Calculated properties

1. K2LuLaF8 in #123, 1 + 1 superlattice: MS1 median optical transition energy 13.29 eV
2. CdMgBeSSe2 in #25, 1 + 1 superlattice: r²SCAN electron band mass 0.22 m₀
3. CoFeMn in #67, 2 + 2 superlattice: PET-OMat-S (machine-learned potential) GH 78.34 GPa, Young's modulus E in the Hill approximation 196.3 GPa, νH 0.253, polycrystalline longitudinal sound velocity 5.365 km/s, transverse sound velocity vt of the polycrystalline aggregate 3.084 km/s, ΘD (elastic) 453.0 K
4. Hf6CN in #149: r2SCAN+rVV10 density of states within about 0.4 eV of the Fermi energy 0.598 states/eV per atom
5. Sc2Se3, sheet: rev-vdW-DF2 enthalpy of formation -1.6 eV per atom
6. AlWTa2 in #123: HSE mean atomic volume 17 Å^3/atom
7. CuBaGe2 in #63: r²SCAN density of states within about 0.4 eV of the Fermi energy 0.423 states/eV per atom
8. ZnMgSi in #59, 2 + 2 superlattice: LDA (VWN) calculated VBM–CBM gap 0.0 eV
9. FeCo4 in #166: r²SCAN mean atomic volume 11 Å^3/atom
10. Rh3RuZr2Hf2 in #38, 1 + 1 superlattice: MS0 (remark: doubtful: it includes the strain energy of another functional's geometry) enthalpy of formation -0.9 eV per atom
11. ScCsTe2 in #166: HSE mean atomic volume 36 Å^3/atom
12. PtFe3 in #59: PET-OMat-S (machine-learned potential) bulk modulus B0 105 GPa
13. SnSe2 in #122: GGA-PBEsol mean atomic volume 30 Å^3/atom; vs expt.: SnSe2 (P-3m1): volume 25.64 Å³/atom (diffraction)
14. GaAlZnV in #25, 2 + 2 superlattice: MS-PBEl (remark: doubtful: it includes the strain energy of another functional's geometry) enthalpy of formation -0.2 eV per atom
15. BSe, sheet, two layers, parallel, Se over Se: mBEEF ionisation energy 6.0 eV
16. Cu in #191: OFR2 calculated VBM–CBM gap 0.0 eV; vs expt.: Cu (Fm-3m): band gap 0 eV (a metal, no gap)
17. ScSe in #194: r²SCAN density of states within about 0.4 eV of the Fermi energy 0.508 states/eV per atom
18. Co2GaGe in Fm-3m: WC density of states within about 0.4 eV of the Fermi energy 0.525 states/eV per atom, spin polarization near EF 11.71 %, largest local spin magnetic moment μ_spin 0.630 μ_B
19. Zr2Hf2CN2 in #3, 2 + 2 superlattice: r²SCAN density of states within about 0.4 eV of the Fermi energy 0.475 states/eV per atom
20. Al2Ta3Zr in #42: r²SCAN density of states within about 0.4 eV of the Fermi energy 0.498 states/eV per atom
21. InNb2Ta in #10, 1 + 1 superlattice: r²SCAN average bond length from Ta to its 6 closest atoms 3.011 angstrom, average bond length from In to its 6 closest atoms 3.057 angstrom
22. GaAgS2 in #115: RPA@r2SCAN enthalpy of formation -0.7 eV per atom; vs expt.: GaAgS2 (I-42d): formation enthalpy -0.7846 eV/atom (298 K, EMF)
23. A15 Mo3Si in Pm-3n: PBEsol+SOC density of states within about 0.4 eV of the Fermi energy 0.496 states/eV per atom
24. AlCo4Mn2Ge in #129, 2 + 2 superlattice: GGA-PBEsol enthalpy of formation -0.3 eV per atom